## CaBi2ZrO6 in R-3
optB88-vdW results
average volume per atom: 15.4 A^3/atom

## In2BiSbS6 in Pmn21
r2SCAN+D3(BJ)-ATM results
average volume per atom: 23.9 A^3/atom

## HgO in P3221, +0.8% uniaxial strain along [0001]
LDA results
average volume per atom: 15.4 A^3/atom
observed: unstrained HgO (Imm2): volume = 16.13 Å³/atom (diffraction)

## As₃Se₂ in R3̄m, No. 166
PBEsol results
average volume per atom: 21.4 A^3/atom

## TlF in P4/nmm, No. 129
rVV10 results
average volume per atom: 21.5 A^3/atom
observed: volume = 21.91 Å³/atom (diffraction)

## MoSi2-type Au₂Al
r2SCAN results
average volume per atom: 16.4 A^3/atom

## TaRu₃ in P6₃/mmc, No. 194
r2SCAN+SOC results
average volume per atom: 14.5 A^3/atom

## CsLi₂TeI in I4mm, No. 107
LDA results
average volume per atom: 30.6 A^3/atom

## Y₂GaGe in Amm2, No. 38
PBEsol results
average volume per atom: 22.5 A^3/atom

## Ba₂Zn₃Ga in Pmm2, No. 25
r2SCAN results
remark: doubtful: it relaxed to a cell whose proportions differ from the given one's by over 8%
average volume per atom: 28.6 A^3/atom

## MgTiAg₄ in Cmmm, No. 65
r2SCAN results
average volume per atom: 17.1 A^3/atom

## Sc6CoNi3Zn2 in I4mm
N12 results
average volume per atom: 16.1 A^3/atom